Calculated properties

1. CsScCl3 (space group P63/mmc): r2SCAN+rVV10 volume 28 Å³/atom; vs experiment: volume = 28.28 Å³/atom (diffraction)
2. PbSe6Br2 (space group C2/m): r2SCAN+rVV10 volume 31 Å³/atom
3. BaYAgTe3 (space group Cmcm): HSE06+D3 volume 30 Å³/atom; vs experiment: volume = 31.42 Å³/atom (diffraction)
4. YZn2 (space group Imma): r2SCAN volume 20 Å³/atom
5. Cs2CdPb4 (space group Imm2): r2SCAN+rVV10 volume 48 Å³/atom
6. CsHgI2Br (space group Pmm2): r2SCAN+rVV10 volume 41 Å³/atom
7. CaYTc4 (space group F-43m): PBE volume 19 Å³/atom
8. LaCuGe2 (space group Cmcm): r2SCAN volume 20 Å³/atom